First-principles data

orthorhombic Zn2Ca (space group Imma, orthorhombic)
functional: rev-vdW-DF2
formation energy per atom: -0.34 eV/atom
expt.: formation enthalpy = -22.5 kcal/mol (298 K)

B2 YRh (space group Pm-3m)
functional: PBE+D3
formation energy per atom: -0.84 eV/atom
expt.: formation enthalpy = -152 kJ/mol

monoclinic Ti3Na2O7 (space group P2_1/m, monoclinic)
functional: SCAN
formation energy per atom: -3.06 eV/atom
expt.: formation enthalpy = -3479.8 kJ/mol (monoclinic, 298.15 K)

anatase TiO2
functional: revTPSS
formation energy per atom: -3.07 eV/atom
expt.: formation enthalpy = -939.7 kJ/mol (anatase, 298 K)

chalcopyrite CuAlSe2 (space group I-42d)
functional: r²SCAN+rVV10
formation energy per atom: -0.74 eV/atom

tetragonal In2ZnTe4 (space group I-4, tetragonal)
functional: SCAN
formation energy per atom: -0.42 eV/atom

Zr2InC MAX phase (space group P63/mmc)
functional: revTPSS
formation energy per atom: -0.82 eV/atom

trigonal AgTlSe2 (space group P-31m, trigonal)
functional: r²SCAN+D4
formation energy per atom: 0.06 eV/atom

monoclinic GdNO5H2 (space group P2_1, monoclinic)
functional: r²SCAN0
formation energy per atom: -1.60 eV/atom

orthorhombic VMgLiO4 (space group Cmcm, orthorhombic)
functional: revPBE+D3
formation energy per atom: -2.48 eV/atom

orthorhombic FeKO2 (space group Pbca, orthorhombic)
functional: BEEF-vdW, with its ensemble's spread
formation energy per atom: -1.60 eV/atom
expt.: formation enthalpy = -691 kJ/mol, or -1.79 eV/atom (298 K, thermochemical tables)

Be4B (space group P4/nmm)
functional: r²SCAN
formation energy per atom: -0.02 eV/atom
expt.: formation enthalpy = -18.8 kcal/mol (298 K)

L21 SnTiPd2
functional: vdW-DF3-opt2
formation energy per atom: -0.61 eV/atom

orthorhombic Bi2Sr2O5 (space group Pnma, orthorhombic)
functional: r²SCAN+D3
formation energy per atom: -2.17 eV/atom

monoclinic InSb2S4Cl (space group C2/m, monoclinic)
functional: HSE06+D3
formation energy per atom: -0.57 eV/atom

KAg2SbS3 (space group P-1)
functional: HSE06
formation energy per atom: -0.53 eV/atom

Heusler alloy TiRu2Ge
functional: RPBE
formation energy per atom: -0.66 eV/atom

L12 Pd3Y
functional: rVV10
formation energy per atom: -0.87 eV/atom
expt.: formation enthalpy = -316 kJ/mol (give or take 0.067, by direct synthesis calorimetry)

tetragonal Ni2B (space group I4/mcm, tetragonal)
functional: BEEF-vdW, with its ensemble's spread
formation energy per atom: -0.25 eV/atom
expt.: formation enthalpy = -63.8 kJ/mol (tetragonal, 298 K)

Ag3VO4 (space group C2/c)
functional: BEEF-vdW
formation energy per atom: -1.16 eV/atom

Li2EuGeS4 (space group I-42m)
functional: revPBE
formation energy per atom: -1.18 eV/atom

Ba3Bi2TeO9 (space group P-3c1)
functional: PBE
formation energy per atom: -1.91 eV/atom

B2 InPd
functional: vdW-DF2
formation energy per atom: -0.33 eV/atom
expt.: formation enthalpy = -122.8 kJ/mol, or -0.6364 eV/atom (powder, 320 K, liquid-tin solution calorimetry)

CaSiN2 (space group Pbca)
functional: PBE0
formation energy per atom: -1.30 eV/atom

cubic Cs2TeI6 (space group Fm-3m, cubic)
functional: rev-vdW-DF2
formation energy per atom: -0.85 eV/atom

hexagonal Sc5Ge3 (space group P6_3/mcm, hexagonal)
functional: BEEF-vdW, with its ensemble's spread
formation energy per atom: -0.81 eV/atom

cubic AlFe (space group Pm-3m, cubic), on the r2SCAN structure
functional: RPA
formation energy per atom: -0.26 eV/atom
expt.: formation enthalpy = -50 kJ/mol (B2)

orthorhombic V4Ag11KO16 (space group Pbca, orthorhombic)
functional: LAK
formation energy per atom: -1.51 eV/atom

B20 FeGe (space group P2_13, cubic)
functional: HSE06
formation energy per atom: 0.12 eV/atom

thortveitite-type Mn2P2O7 (space group C2/m, monoclinic)
functional: r²SCAN+D3
remark: D3 may have made this false
formation energy per atom: -2.38 eV/atom

Heusler GaVMn2
functional: BEEF-vdW, with its ensemble's spread
formation energy per atom: -0.22 eV/atom

tephroite (Mn2SiO4)
functional: PBE+D3
remark: D3 may have made this false
formation energy per atom: -2.03 eV/atom
expt.: formation enthalpy = -2.5622 eV/atom (298 K)